First-principles data

Crystal & Symmetry & Case & Theory & Remark & Result & observed \\
\hline
VTaO$_5$ & Pnma, #62 & -1.2% biaxial strain in the (001) plane & DFT-r2SCAN & doubtful & m$_h$* (harmonic average over directions) 1.936 m_0 & - \\
hafnium disulphide (HfS$_2$) & P-3m1, #164 & on the lattice of PtS2 & HSEsol & - & computed band gap 0.00 eV & unstrained HfS2 (hexagonal): band gap = 2.0 eV (indirect) \\
cubic calcium zirconium oxide & Pm-3m, #221 & - & DFT-PBEsol & - & ρ 4.325 g/cm^3; ⟨d$_{NN}$⟩ 2.219 angstrom; lattice parameter along the a axis 4.098 angstrom; avg. NN distance at the Ca site (12 neighbors) 2.898 angstrom & a = 4.02 Å (diffraction); CaZrO3 (perovskite type, Pnma): density = 4.621 g/cm³ (X-ray cell volume) \\
Sn$_2$Pb$_3$S$_2$Se$_3$ & R-3m, #166 & +3% biaxial strain in the (10-10) plane, other dimensions held & DFT-PBE & - & strain-induced change in total energy 16.57 meV per atom; average of the two in-plane principal stresses (tension taken as positive) 2.986 GPa & - \\
Pd$_6$AlBBi & P-6, #174 & - & PET-OMat-S (machine-learned potential) & - & lowest ω$_{opt}$(Γ) (< 0 if imaginary) 56.28 cm^-1 & - \\
NiCo$_3$Si$_4$ & R3, #146 & - & PET-OMat-S (machine-learned potential) & - & cell volume per atom 11.0 Å^3/atom & - \\
AlBiO$_3$ & R-3c, #167 & - & HSE06@PBE & - & computed min. direct gap 3.671 eV & - \\
TlMgH$_3$ & Pm-3m, #221 & - & DFT-PBE & - & lowest ω$_{opt}$(Γ) (< 0 if imaginary) 77.33 cm^-1; ε$_∞$ (isotropic average) 7.027 & - \\
Zn$_3$Mg$_2$O$_5$ & Cm, #8 & +1.5% uniaxial strain along [100], other dimensions held & DFT (LDA) & doubtful & m$_h$* (harmonic average over directions) 0.730 m_0 & - \\
AlCuCoTi & P4mm, #99 & - & DFT-PBEsol & - & lattice parameter along the a axis 2.806 angstrom; lattice parameter c 6.431 angstrom; ρ 6.471 g/cm^3; ⟨d$_{NN}$⟩ 2.495 angstrom & - \\
TaTiPb$_2$O$_6$ & P4/mmm, #123 & +1.6% uniaxial strain along [110] & DFT-PBEsol & - & DOS near E$_F$ (about ±0.2 eV) 0.291 states/eV per atom; strain-induced change in total energy 1.193 meV per atom; stress along the uniaxial loading direction (positive for tension) 2.360 GPa & - \\
hexagonal vanadium diboride & - & -1.6% uniaxial strain along [1-100] & DFT-PBE & - & cell volume per atom 7.8 Å^3/atom & unstrained VB2 (P6/mmm): volume = 7.82 Å³/atom (diffraction) \\
t-zirconium dioxide & - & - & RPBE & doubtful: it includes the strain energy of another functional's geometry & ΔH$_f$ -3.20 eV per atom & ZrO2 (phase not stated): formation enthalpy = -258.2 kcal/mol, or -3.732 eV/atom (298 K) \\
pyrite-type platinum diphosphide & - & -1.5% biaxial strain in the (001) plane & DFT-PBEsol & - & ρ 9.476 g/cm^3; ⟨d$_{NN}$⟩ 2.235 angstrom; shortest P–neighbor distance in the first coordination shell 2.172 angstrom; longest P–neighbour distance in the first coordination sphere 2.383 angstrom; (001) out-of-plane strain 0.592 % & unstrained PtP2 (pyrite type, Pa-3): density = 9.25 g/cm³ (298 K) \\
Cd$_6$S$_3$Se$_2$Te & P3m1, #156 & - & rev-vdW-DF2 & - & ΔH$_f$ -0.60 eV per atom & - \\
titania (TiO$_2$) & P3$_2$21, #154 & +1.5% biaxial strain in the (0001) plane, other dimensions held & DFT-PBEsol & - & ⟨d$_{NN}$⟩ 1.820 angstrom; shortest Ti–neighbor distance in the first coordination shell 1.820 angstrom; longest Ti–neighbour distance in the first coordination sphere 1.820 angstrom & - \\
Zr$_4$CN$_3$ & Pm-3m, #221 & at 7.5 GPa & PET-MAD-S 1.6 (machine-learned potential) & - & bulk modulus B$_0$ 249 GPa & - \\
AgYOS & R3m, #160 & - & SevenNet-0 (machine-learned potential) & - & cell volume per atom 17.6 Å^3/atom & - \\
Ni$_6$PtFe & Cmcm, #63 & -0.75% biaxial strain in the (010) plane & DFT-PBE & - & computed band gap 0.00 eV & - \\
CoAgCaAs$_2$ & I-4m2, #119 & -1% biaxial strain in the (001) plane & DFT-PBE & - & cell volume per atom 19.1 Å^3/atom & - \\
spinel Al$_2$HgS$_4$ & - & - & DFT-PBEsol & - & ρ 4.686 g/cm^3; ⟨d$_{NN}$⟩ 2.435 angstrom; lattice parameter along the a axis 10.28 angstrom; avg. NN distance at the Al site (6 neighbors) 2.426 angstrom & density = 4.68 g/cm³ (spinel, metastable high-pressure phase, X-ray density), a = 10.28 Å (spinel, metastable high-pressure phase) \\
GaInSe$_2$ & R3m, #160 & - & PET-OMAD-S+D3(BJ) (machine-learned potential) & - & ΔH$_f$ -0.45 eV per atom & - \\
Cu4GeSiSb4 & Amm2 & - & DFT-PBEsol & - & ΔH$_f$ 0.28 eV per atom & - \\
titanium orthosilicate (TiSiO$_4$) & P2, #3 & +3.6% biaxial strain in the (001) plane, other dimensions held & DFT-PBE & - & ⟨d$_{NN}$⟩ 1.704 angstrom; shortest Ti–neighbor distance in the first coordination shell 1.835 angstrom; longest Ti–neighbour distance in the first coordination sphere 1.863 angstrom & - \\